Computed values

According to r2SCAN-L, CoCu in No. 166 (at 10 GPa) has a magnetic moment per atom of 0.79 μB per atom.
According to rSCAN, MgVO3 in No. 63 (under biaxial strain of -3% in the (010) plane) has a magnetic moment per atom of 0.20 μB per atom.
At the WC level, cubic CaVO3 in No. 221 (remark: doubtful: the k-mesh, or the interpolation on it, may be too coarse) shows a magnetic moment per atom of 0.06 μB per atom.
According to r2SCAN+rVV10, Ni2Co4Al3 in No. 164 (at the lattice parameters of Ti2Co4Al3) has a magnetic moment per atom of 0.77 μB per atom.
According to BEEF-vdW, Mo4Rh8Co3Ni in No. 8 has a magnetic moment per atom of 0.19 μB per atom.
At the GGA-PBEsol level, RuCo7 in No. 47 shows a magnetic moment per atom of 1.35 μB per atom.
At the SCAN+rVV10 level, Cs2RuI6 in No. 225 shows a magnetic moment per atom of 0.22 μB per atom.
According to GGA-PBEsol, Pr2CoCrO6 in R-3 has a magnetic moment per atom of 0.70 μB per atom.
According to r2SCAN meta-GGA, Co7Ni2 in No. 162 has a magnetic moment per atom of 1.57 μB per atom.
At the r2SCAN meta-GGA level, Ni5Cu in P-6m2 (-0.75% biaxial strain in the (0001) plane) shows a magnetic moment per atom of 0.57 μB per atom.
At the MS-B86bl level, MoTlF6 in No. 148 shows a magnetic moment per atom of 0.12 μB per atom.
According to r2SCAN meta-GGA, FeCo3Pd in P-1 (P-1 order with 62% unlike pairs) has a magnetic moment per atom of 1.73 μB per atom.
According to r2SCAN meta-GGA, PtCo2PdNi4 in No. 115 has a magnetic moment per atom of 0.95 μB per atom.
According to GGA-PBEsol, KReF6 in No. 225 (uniaxial strain ∥ [110]: +1%) has a magnetic moment per atom of 0.25 μB per atom.
According to GGA-PBEsol, CoCuAl in Imma has a magnetic moment per atom of 0.29 μB per atom.
At the GGA-PBEsol level, FeO in P63mc (on the lattice of CoO) (remark: doubtful) shows a magnetic moment per atom of 1.48 μB per atom.
According to r2SCAN meta-GGA, NpRh2Ge2 in No. 139 has a magnetic moment per atom of 0.88 μB per atom.
At the r2SCAN meta-GGA level, MnSiAl2 in I4/mmm shows a magnetic moment per atom of 0.67 μB per atom.
According to rVV10, CoRu2Sb in No. 225 (under biaxial strain of +2% in the (111) plane) has a magnetic moment per atom of 0.65 μB per atom.
At the v2-sregTM level, URuGa5 in No. 123 (strained +1.2% in shear between [110] and [001]) (remark: not the ground state; doubtful: the run may have ended in a false, metastable or unconverged electronic or spin state) shows a magnetic moment per atom of 0.27 μB per atom.
According to r2SCAN+D3(BJ)+SOC, beta-oxygen (at 0.5 GPa) has a magnetic moment per atom of 1.00 μB per atom.
At the r2SCAN meta-GGA level, Mg2FePN4 in Fmm2 shows a magnetic moment per atom of 0.00 μB per atom.
According to r2SCAN meta-GGA, RbLiIrF6 in P312 has a magnetic moment per atom of 0.11 μB per atom.
At the WC level, Ta2MnRu3 in No. 123 shows a magnetic moment per atom of 0.73 μB per atom.
According to HSE06 hybrid DFT, FeNi7B4 in Cmm2 (+1.5% shear strain between [001] and [010]) has a magnetic moment per atom of 0.39 μB per atom.
According to r2SCAN meta-GGA, CeCu2Sn2 in No. 139 has a magnetic moment per atom of 0.20 μB per atom.
According to r2SCAN+rVV10, ordered VS0.5Se1.5 in No. 31 (under biaxial strain of +1.5% in the (001) plane) has a magnetic moment per atom of 0.36 μB per atom.
At the r2SCAN meta-GGA level, TaMoCo5Pt in No. 123 shows a magnetic moment per atom of 0.25 μB per atom.
According to r2SCAN+rVV10, LiLa2FeO6 in No. 148 (under biaxial strain of -1% in the (11-20) plane) (remark: not the ground state) has a magnetic moment per atom of 0.30 μB per atom.
At the GGA-PBEsol level, FeCo3 in No. 59 (at 2.5 GPa) shows a magnetic moment per atom of 0.97 μB per atom.
At the r2SCAN meta-GGA level, CoPt7 in No. 225 (under biaxial strain of +1% in the (001) plane) (remark: doubtful) shows a magnetic moment per atom of 0.55 μB per atom.
As measured, unstrained CeRu2As2 (I4/mmm) has a saturation moment per atom of 0.234 μB (powder, in a saturating field, along c, 2 K, high-field magnetisation along the easy axis). At the r2SCAN meta-GGA level, CeRu2As2 in No. 139 (under biaxial strain of +2% in the (001) plane) shows a magnetic moment per atom of 0.13 μB per atom.